DFT results

HSE06@PBE predicts that matlockite (PbFCl) [P4/nmm] ((001) biaxial strain, ε = -3%) has a calculated smallest direct gap of 4.537 eV. When unstrained PbFCl (P4/nmm) is measured, the optical gap is 4.59 eV (single crystal, transmission edge).